{"compound": "Ba3ZrTi2O9", "space_group": "No. 38", "method": "PBE+U", "computed minimum vertical band gap [eV]": 3.258}
{"compound": "α-trisilicon tetranitride", "system": "under +3.6% shear between [0001] and [1-100]", "method": "PBE0@PBE", "computed minimum vertical band gap [eV]": 6.783, "experimental value": "unstrained Si3N4 (P31c): optical gap = 5.6 eV (powder, diffuse reflectance edge)"}
{"compound": "HfWO5", "space_group": "No. 31", "system": "(010) in-plane biaxial strain of +1%", "method": "HSE06@PBE", "computed minimum vertical band gap [eV]": 2.498}
{"compound": "Lu4Ti3O12", "space_group": "No. 148", "system": "(0001) in-plane biaxial strain of -3%", "method": "DFT (PBEsol)", "computed minimum vertical band gap [eV]": 3.130}
{"compound": "PbCdSe2", "space_group": "No. 156", "method": "PBEsol0", "computed minimum vertical band gap [eV]": 2.808}
{"compound": "plumbous bromide", "space_group": "No. 64", "method": "GW (G0W0@PBE)", "computed minimum vertical band gap [eV]": 3.756, "experimental value": "PbBr2 (Pnma): optical gap = 3.97 eV (8 K, polarized reflectance)"}
{"compound": "CsBa2AsCl2", "space_group": "No. 187", "system": "under uniaxial strain of +2.25% in the [11-20] direction, other dimensions fixed", "method": "GW (G0W0@PBE)", "computed minimum vertical band gap [eV]": 1.737}
{"compound": "gallium monophosphide", "method": "PBE0", "computed minimum vertical band gap [eV]": 3.449, "experimental value": "smallest direct gap = 2.78 eV (E0 end point of the alloy series)"}
{"compound": "Cs2LiAgCl4", "space_group": "No. 99", "method": "rSCAN", "computed minimum vertical band gap [eV]": 3.962}
{"compound": "antimony(III) iodide", "space_group": "No. 162", "method": "DFT-LDA", "computed minimum vertical band gap [eV]": 1.558, "experimental value": "SbI3 (R-3): band gap = 2.2 eV"}
{"compound": "HfSnO4", "space_group": "No. 65", "system": "(001) in-plane biaxial strain of +1%", "method": "DFT (PBE)", "computed minimum vertical band gap [eV]": 2.069}
{"compound": "cubic barium dichloride", "method": "r2SCAN meta-GGA", "computed minimum vertical band gap [eV]": 6.057}
{"compound": "In6P5As", "space_group": "No. 25", "method": "HSE06@PBE", "computed minimum vertical band gap [eV]": 0.836}
{"compound": "LiCaAlF6", "space_group": "P-31c", "system": "+2% biaxial strain in the (0001) plane", "method": "GLLB-SC", "computed minimum vertical band gap [eV]": 13.43, "experimental value": "unstrained LiCaAlF6 (P-31c): optical gap = 10.7 eV (optical absorption edge)"}
{"compound": "ScGa2AlO6", "space_group": "No. 146", "method": "DFT (PBE)", "computed minimum vertical band gap [eV]": 3.903}
{"compound": "1T-stannic selenide", "system": "(0001) in-plane biaxial strain of +2%", "method": "r²SCAN+rVV10", "computed minimum vertical band gap [eV]": 0.958, "experimental value": "unstrained SnSe2 (CdI2 type, P-3m1): smallest direct gap = 1.97 eV (single crystal, 77 K, allowed direct transitions, optical absorption edge)"}
{"compound": "PbSiN2", "space_group": "No. 160", "method": "HSE06@PBE", "computed minimum vertical band gap [eV]": 2.255}
{"compound": "AgGaSeTe", "space_group": "No. 9", "method": "HSE06@PBE", "computed minimum vertical band gap [eV]": 1.141}
{"compound": "ZrSi2N4", "space_group": "P21/m", "method": "HSE06@PBE", "computed minimum vertical band gap [eV]": 3.285}
{"compound": "MgZnO2", "space_group": "P3m1", "system": "-3% uniaxial strain along [0001], other dimensions held", "method": "DFT (PBE)", "computed minimum vertical band gap [eV]": 1.910, "experimental value": "MgZnO2 (alloy, P63mc): band gap = 4.5 eV (film)"}
{"compound": "Ba2PbHfO6", "space_group": "No. 123", "method": "r2SCAN meta-GGA", "computed minimum vertical band gap [eV]": 2.084}
{"compound": "In4TeSeS2", "space_group": "Pm", "system": "-0.75% biaxial strain in the (001) plane", "method": "HSE06@PBE", "computed minimum vertical band gap [eV]": 1.783}
{"compound": "W4S3Se5", "space_group": "P3m1", "system": "+2% biaxial strain in the (0001) plane", "method": "GFN1-xTB (tight binding)", "computed minimum vertical band gap [eV]": 1.299}
{"compound": "Ca3SiTe", "space_group": "P-6m2", "method": "HSE06+D3(BJ)-ATM", "computed minimum vertical band gap [eV]": 1.048}
{"compound": "MgCdZn2S4", "space_group": "Amm2", "system": "+2.4% biaxial strain in the (010) plane", "method": "DFT (PBEsol)", "computed minimum vertical band gap [eV]": 1.628}
{"compound": "MgScGaO4", "space_group": "No. 160", "system": "under uniaxial strain of +4.5% in the [0001] direction, other dimensions fixed", "method": "TPSS", "computed minimum vertical band gap [eV]": 2.891}
{"compound": "Ba3Ti2SnO9", "space_group": "No. 25", "system": "+1.6% uniaxial deformation along [100]", "method": "DFT (PBE)", "computed minimum vertical band gap [eV]": 2.407}
{"compound": "α-LiAlO2", "space_group": "R-3m", "system": "+2.4% uniaxial strain along [1-100]", "method": "DFT-LDA", "computed minimum vertical band gap [eV]": 5.894}
{"compound": "YScInN3", "space_group": "I4mm", "system": "-1% biaxial strain in the (100) plane", "method": "SCAN", "computed minimum vertical band gap [eV]": 1.034}
{"compound": "Hf3ZrO8", "space_group": "I-42m", "system": "+1.2% biaxial strain in the (100) plane", "method": "DFT (PBE)", "computed minimum vertical band gap [eV]": 4.447}
{"compound": "ordered Zr0.25Ti0.75O2", "space_group": "No. 115", "method": "HSEsol", "computed minimum vertical band gap [eV]": 3.562}
{"compound": "MgCdZn2O4", "space_group": "P3m1", "system": "+1.5% biaxial strain in the (0001) plane", "method": "PBE+D4", "computed minimum vertical band gap [eV]": 0.193}